Simulation summary

According to LDA, Au$_3$In$_2$ [#164] has a cell volume per atom of 20.2 Å^3/atom.

At the PBEsol level, V$_2$TiSi$_2$C$_5$ [#156] (-0.5% biaxial strain in the (0001) plane) shows a cell volume per atom of 11.1 Å^3/atom.

At the SevenNet-0 (machine-learned potential) level, pilsenite (Bi$_4$Te$_3$) [#166] shows a cell volume per atom of 35.9 Å^3/atom. As measured, it has a volume of 34.22 Å³/atom (diffraction).

According to r2SCAN, ScHfZrTi$_5$ [#38] has a cell volume per atom of 19.5 Å^3/atom.

At the PBEsol level, LuAlB$_2$O$_6$ [#148] (+0.8% biaxial strain in the (0001) plane) shows a cell volume per atom of 9.6 Å^3/atom.

At the SevenNet-0 (machine-learned potential) level, SbSO [I4/mmm] (at 4 GPa) shows a cell volume per atom of 16.8 Å^3/atom.

At the PET-MAD-S 1.6 (machine-learned potential) level, ScAgGe$_2$ [#129] shows a cell volume per atom of 18.1 Å^3/atom.

According to EAM (force field), Co$_3$AgCu$_2$Au$_2$ [#160] has a cell volume per atom of 13.4 Å^3/atom.

According to SevenNet-l3i5 (machine-learned potential), Mg$_4$ZnS$_5$ [#160] has a cell volume per atom of 22.5 Å^3/atom.

At the r2SCAN+D3(BJ) level, Sb$_2$Ga$_2$Se$_3$Te$_3$ [#10] shows a cell volume per atom of 27.3 Å^3/atom.

According to optB86b-vdW, C19H15NO6S4 [P-1] (at 0.5 GPa) has a cell volume per atom of 10.3 Å^3/atom. Experimentally, C19H15NO6S4 (P-1) at ambient pressure has a volume of 11.40 Å³/atom (300 K, diffraction).

At the rev-vdW-DF2 level, SmSI [#166] shows a cell volume per atom of 32.4 Å^3/atom. When it is measured, the volume is 32.46 Å³/atom (diffraction).

At the r2SCAN+D3(BJ) level, C$_8$H$_{12}$S$_4$ [#2] (at 1.5 GPa) shows a cell volume per atom of 9.9 Å^3/atom.

According to MEAM (force field), VNi$_5$ [#65] (+3% uniaxial strain along [001]) (remark: doubtful: it relaxed to a cell whose proportions differ from the given one's by over 8%) has a cell volume per atom of 11.7 Å^3/atom.

At the r2SCAN+D4 level, C4H4N8O2 [P21/c] (at 3 GPa) shows a cell volume per atom of 8.8 Å^3/atom. In the lab, C4H4N8O2 (P21/c) at ambient pressure shows a volume of 10.03 Å³/atom (153 K, diffraction).

According to r2SCAN+rVV10, C12H8AgN5O3 [C2] (P = 4.5 GPa) has a cell volume per atom of 8.9 Å^3/atom. In experiments on C12H8AgN5O3 (C2) at ambient pressure, the volume is 11.46 Å³/atom (293 K, diffraction).

According to LAK, half-Heusler MgCuSb (+3% biaxial strain in the (001) plane) has a cell volume per atom of 21.1 Å^3/atom. As measured, unstrained MgCuSb (F-43m) has a volume of 19.55 Å³/atom (diffraction).

At the HSEsol level, Y$_3$Ru$_2$Au [#123] shows a cell volume per atom of 20.0 Å^3/atom.

According to PET-MAD-S 1.6 (machine-learned potential), Pt$_5$NiPdSi$_2$ [#119] (+0.5% biaxial strain in the (001) plane) has a cell volume per atom of 16.0 Å^3/atom.

At the PBEsol level, KMnCl$_3$ [#221] (-3% biaxial strain in the (111) plane) shows a cell volume per atom of 23.1 Å^3/atom.

At the MACE-MPA-0 (machine-learned potential) level, CrRhPtPd [#99] (-3% biaxial strain in the (100) plane) shows a cell volume per atom of 13.9 Å^3/atom.

At the MACE-MPA-0 (machine-learned potential) level, MgZrSi2O7 [C2] shows a cell volume per atom of 11.9 Å^3/atom.

At the MACE-MPA-0 (machine-learned potential) level, WRh$_2$ [#139] shows a cell volume per atom of 14.9 Å^3/atom.

At the SevenNet-l3i5 (machine-learned potential) level, CaPbCu$_4$O$_6$ [#11] shows a cell volume per atom of 13.5 Å^3/atom.